rhombohedral MnBiSbTe₄ (R3m, no. 160)
functional: SCAN
remark: doubtful: it includes the strain energy of another functional's geometry
formation enthalpy: -0.21 eV/atom

rhombohedral Y₂O₃ (R3̄c, no. 167), (0001) slab, 10.1 Å thin film
functional: MACE-MPA-0+D3(BJ) (machine-learned potential)
surface formation energy: 1.69 J m-2
measured: Y2O3 (cubic, Ia-3): mean surface energy 1.66 J/m² (surface enthalpy)

GaAlO3 (R32)
functional: DFT-PBE
computed largest spacing between adjacent energy levels near the Fermi level: 4.135 eV
computed electronic gap between occupied and empty levels: 4.135 eV
measured: GaAlO3 (alloy, R-3c): band gap 6.45 eV (film, XPS energy-loss onset)

hexagonal LiNi₂Tl (P6₃/mmc, no. 194), Cd_Li, 1 out of 6
functional: DFT-PBE
remark: doubtful: it includes the strain energy of another functional's geometry
energy of substitution: 0.58 eV

trigonal InGaSbAs (P3m1, no. 156), (112̄0) slab, 8.5 Å thin film
functional: DFT-PBEsol
valence band maximum below the vacuum level: 4.89 eV

rhombohedral Al₂O₃ (R3m, no. 160), V_O (q = 0) (site 1 of 3), O-rich environment, 35 atoms per supercell
functional: DFT (LDA)
remark: doubtful: it includes the strain energy of another functional's geometry
E_f: 6.21 eV

monoclinic Pd₂TeSeS₂ (Pc, no. 7)
functional: DFT-PBEsol
V/N: 21.1 Å³ per atom

orthorhombic InGa₂P₂As (Imm2, no. 44), (100) slab, 8.1 Å thin film
functional: DFT-PBEsol
conduction band minimum below the vacuum level: 3.98 eV